Calculated properties

Crystal  Symmetry  System  Functional  Remark  Result  measured
ordered HgS0.75Te0.25  #115  -  PBEsol+D3  -  V/N 26.8 A^3/atom  -
CGe5Si2  #156  -  r2SCAN  -  V/N 19.4 A^3/atom  -
HfMo2O8  #164  -3.6% biaxial strain in the (0001) plane, other dimensions held  r2SCAN+rVV10  doubtful: it relaxed to a cell whose proportions differ from the given one's by over 8%  E_strained − E_unstrained 30.00 meV atom⁻¹; half-trace of the in-plane stress tensor (compression negative) -9.100 GPa  -
ZnCdSi2P3As  #1  -  HSE06  -  longitudinal sound velocity v_l (polycrystalline) 6.036 km/s; speed of sound (shear waves, polycrystal) 3.438 km/s; Debye temperature from elastic constants 413.8 K  -
Cd3Cu3S2Se4  #164  -  PET-OMat-S (machine-learned potential)  -  V/N 19.3 A^3/atom  -
YFe2Ga2C  #123  -  r2SCAN  -  V/N 13.4 A^3/atom  -
ScGe  #63  -  r2SCAN  -  density of states within about 0.2 eV of the Fermi energy 0.470 states/eV per atom; mean Fermi speed 4.775 10⁵ m/s  -
Ti2Se  #194  -1.2% biaxial strain in the (0001) plane  r2SCAN  -  V/N 17.2 A^3/atom  unstrained Ti2Se (Pnnm): volume = 16.46 Å³/atom (diffraction)